When Rb₂CaThTe₄ in P2/m, No. 10 is calculated with DFT-r2SCAN, the total (electronic + ionic) dielectric constant is 10.7.

We ran DFT-r2SCAN on NaAgAl2S2Te2 in C2 and found that its total (electronic + ionic) dielectric constant is 9.2.

When Cs₂SiCl₆ in Fm-3m, No. 225 is calculated with DFT-PBEsol, the total (electronic + ionic) dielectric constant is 5.5.

When FrK₂F₃ in P-3m1, No. 164 (+2.4% uniaxial strain along [0001]) is calculated with DFT-r2SCAN, the total (electronic + ionic) dielectric constant is 7.3.

When NaSbO2 in C2/c is calculated with DFT-PBEsol (remark: doubtful), the total (electronic + ionic) dielectric constant is 15.2.

We ran DFT-r2SCAN on CaSnS₃ in Pnma, No. 62 (remark: doubtful) and found that its total (electronic + ionic) dielectric constant is 28.7.

When AgCd2InS4 in I-42m is calculated with DFT-PBEsol (remark: doubtful), the total (electronic + ionic) dielectric constant is 10.7.

We ran DFT-PBEsol on NaLiAg₂HfS₄ in P-42m, No. 111 (-1% biaxial strain in the (001) plane) and found that its total (electronic + ionic) dielectric constant is 6.6.

We ran DFT-PBEsol on Hf₃SnO₈ in Immm, No. 71 (remark: doubtful: two programs disagree under PBEsol) and found that its total (electronic + ionic) dielectric constant is 23.8. Measurements on Hf3SnO8 (alloy, Pbcn) find a static permittivity of 13 (dielectric measurement).

When Cu3TaS2Te2 in Cmm2 (at 4 GPa) is calculated with DFT-r2SCAN, the total (electronic + ionic) dielectric constant is 8.4.

We ran DFT-r2SCAN on In₂AlGaB₂N₆ in P1, No. 1 (at 4.5 GPa) and found that its total (electronic + ionic) dielectric constant is 11.2.

We ran r2SCAN+D3(BJ) on Ba₂SrLu₄O₉ in R3, No. 146 and found that its total (electronic + ionic) dielectric constant is 21.0.

We ran DFT-r2SCAN on YScGa₂N₄ in C2/m, No. 12 and found that its total (electronic + ionic) dielectric constant is 37.6.

When Rb₂GaF₅ in P4/mmm, No. 123 (on the lattice of K2GaF5) is calculated with DFT-PBEsol, the total (electronic + ionic) dielectric constant is 5.2.

When Ga₂AlBP₄ in Amm2, No. 38 (-1.5% uniaxial strain along [010]) is calculated with r2SCAN+D4 (remark: doubtful), the total (electronic + ionic) dielectric constant is 10.8.

We ran DFT-PBEsol on NaAg₃TiS₄ in P-43m, No. 215 and found that its total (electronic + ionic) dielectric constant is 7.7.

When Cd₂Zn₂S₃Se in Pm, No. 6 (on the lattice of Mg2Zn2S3Se) is calculated with DFT-r2SCAN, the total (electronic + ionic) dielectric constant is 8.4.

We ran r2SCAN+D3(BJ)-ATM on Sr₂ScNbO₆ in R-3, No. 148 and found that its total (electronic + ionic) dielectric constant is 47.2.

When BaCaS2 in P63/mmc is calculated with N12, the total (electronic + ionic) dielectric constant is 12.4.

We ran DFT-r2SCAN on N₂H₈AtCl in F-43m, No. 216 (at 6 GPa) and found that its total (electronic + ionic) dielectric constant is 6.4.

When BaCa₂PSb in P4mm, No. 99 is calculated with DFT-r2SCAN, the total (electronic + ionic) dielectric constant is 12.5.

When LuSc₃S₄F₄ in I4mm, No. 107 (+2.25% biaxial strain in the (110) plane, other dimensions held) is calculated with DFT-PBEsol (remark: doubtful), the total (electronic + ionic) dielectric constant is 25.8.

We ran DFT-r2SCAN on NaMg2AlS4 in I-42m (+2.4% biaxial strain in the (100) plane, other dimensions held) and found that its total (electronic + ionic) dielectric constant is 6.6.

When Na₃LiSr₂O₄ in Cm, No. 8 (+2% biaxial strain in the (100) plane) is calculated with DFT-PBEsol, the total (electronic + ionic) dielectric constant is 14.9.